Calculated properties

diamond (C), Be substitutional, 1 out of 54 by r2SCAN (remark: doubtful: the moment doesn't fit the electron count, so bands are partly filled on this k-mesh) => calculated widest gap near the Fermi level 3.342 eV, calculated gap between filled and empty levels 0.000 eV; vs observed: undoped C (diamond, Fd-3m): band gap 5.6 eV (0 K)
titanite-type CaGe2O5 in C2/c, Ni substituting for Ge (6-fold site), 1 in 8 by r²SCAN+rVV10 (remark: doubtful) => calculated widest gap near the Fermi level 1.827 eV
CdRh2O4 in I41/amd, Pt substitutional on Rh, 1 out of 8 by WC => calculated widest gap near the Fermi level 0.500 eV, calculated gap between filled and empty levels 0.000 eV
Ag2HgSiS2Se2 in C2, Sb substituting for Se, 1 in 8 by HSE06 (remark: doubtful: a missing or small moment may come from starting with too little spin, or none) => calculated widest gap near the Fermi level 0.320 eV, calculated gap between filled and empty levels 0.000 eV, net spin moment of the cell 0.000 μB, largest spin moment on one atom 0.000 μB
Li2O in Pnma by HSE06 => calculated widest gap near the Fermi level 7.546 eV, calculated gap between filled and empty levels 7.546 eV; vs observed: Li2O (Fm-3m): band gap 8.0 eV
Zn3S2Te in Imm2, neutral vacant Te site, 30-atom host supercell by evGW0@r²SCAN => calculated widest gap near the Fermi level 3.022 eV, calculated gap between filled and empty levels 3.022 eV
MnCr2O8, neutral Mn on the Cr site in a sheet, 33-atom host supercell by HSE06 (remark: doubtful: differences from other cells or methods may come from unequal k-meshes, smearings or other settings) => calculated widest gap near the Fermi level 1.568 eV, calculated gap between filled and empty levels 1.568 eV
SiO2 in C2/m, Ga substitutional on Si (site 2 of 3), 1 out of 12 by r²SCAN+D4 => calculated widest gap near the Fermi level 6.079 eV, calculated gap between filled and empty levels 0.039 eV; vs observed: undoped SiO2 (amorphous, fused silica): band gap 9.0 eV (298 K)
Li2SnF6 in P42/mnm by DD-RSH-CAM => calculated widest gap near the Fermi level 12.01 eV, calculated gap between filled and empty levels 12.01 eV
Sr3TiO5 in I4/mcm, Rb substituting for Sr (10-fold site), 1 in 12 by HSE06 (remark: doubtful: the cells may be in different spin or electronic states, so their differences needn't come from the stated change) => calculated widest gap near the Fermi level 4.099 eV
chalcopyrite CuInTe2, Ca substitutional on In, 1 out of 8 by HSE06 => calculated widest gap near the Fermi level 0.998 eV, calculated gap between filled and empty levels 0.000 eV; vs observed: CuInTe2 (chalcopyrite, I-42d): band gap 0.94 eV (single crystal, 1.1e+17 carriers per cm³, 300 K, p-type, as-grown with slight In excess, optical absorption)
wurtsalt ZnZrN2 in P3m1, Si substitutional on N (6-fold site), 1 out of 18 by HISS => calculated widest gap near the Fermi level 1.362 eV, calculated gap between filled and empty levels 1.362 eV, net spin moment of the cell 1 μB, largest spin moment on one atom 0.297 μB